Simulation summary

Compound  Space group  Case  Method  Remark  Result  experiment
CdZnSe2  P3m1  +1% biaxial strain in the (0001) plane  WC  without LO-TO splitting  highest optical phonon frequency at Γ 211 cm⁻¹  -
CaTl<sub>2</sub>Si<sub>2</sub>  P4mm  +0.5% biaxial strain in the (110) plane  r2SCAN+D3(BJ)  doubtful  electronic density of states near the Fermi level (within about 0.2 eV) 0.213 states/eV per atom  -
P-gold(I) bromide  -  +1.2% biaxial strain in the (001) plane  PBE+D3(BJ)  without LO-TO splitting  highest optical phonon frequency at Γ 241 cm⁻¹  -
hafnium germanate (HfGeO<sub>4</sub>)  Cmmm  -  vdW-DF-cx  -  effective mass of electrons 0.34 mₑ  -
BiSnSbS<sub>4</sub>  -  2D form  PBEsol  -  effective mass of electrons 0.15 mₑ  -
IrRhNiAl<sub>3</sub>  P3m1  -  PBE  -  electronic density of states near the Fermi level (within about 0.2 eV) 0.532 states/eV per atom  -
NbWS<sub>3</sub>Se  C2/m  +0.75% biaxial strain in the (100) plane  PBE+D3(BJ)  -  E<sub>strain</sub> 1.286 meV atom⁻¹; mean biaxial stress (tension positive) 1.729 GPa  -
La<sub>2</sub>MnSiO<sub>6</sub>  P-1  -  SevenNet-l3i5 (machine-learned potential)  not the ground state  atomic volume 12.0 A^3/atom  -
alpha-chromia  -  -  CHGNet 0.3.0 (machine-learned potential)  -  atomic volume 10.3 A^3/atom  volume = 9.64 Å³/atom (diffraction)
wurtzite silicon carbide  -  +1.5% biaxial strain in the (10-10) plane  GW (G0W0@PBEsol)  -  calculated lowest direct band-gap energy E<sub>dir</sub> 4.913 eV  unstrained SiC (3C, F-43m): smallest direct gap = 6.0 eV (298 K)
Sr<sub>2</sub>TiMnO<sub>6</sub>  P4/mmm  at 4 GPa  PBEsol  not the ground state  largest single-site spin moment (m<sub>max</sub>) 2.568 μ_B  -
FeVN<sub>2</sub>Br<sub>2</sub>  P-6m2  -  PBEsol  -  electronic density of states near the Fermi level (within about 0.2 eV) 0.374 states/eV per atom; spin polarization near the Fermi level 56.55 %; largest single-site spin moment (m<sub>max</sub>) 3.319 μ_B  -
CdPTe<sub>3</sub>  C2/m  -  PBEsol+D3(BJ)  doubtful: it includes the strain energy of another functional's geometry  formation energy per atom 0.02 eV/atom  -
Pd<sub>3</sub>Cu<sub>3</sub>Sn<sub>2</sub>  R-3m  -  PBE  -  formation energy per atom -0.21 eV/atom  -
In<sub>2</sub>GaAlN<sub>4</sub>  Pm  -  r2SCAN  -  a-axis lattice constant 5.482 Å; lattice parameter b 3.336 Å; lattice constant c 5.780 Å; calculated density 6.007 g/cm^3; average nearest-neighbor distance ⟨d<sub>NN</sub>⟩ 1.964 Å; conventional-cell β 90.04 deg  -
Cs2Nb2I3Br3  Amm2  +1% biaxial strain in the (001) plane, other dimensions held  HSE06@PBE  -  calculated band gap 1.45 eV  -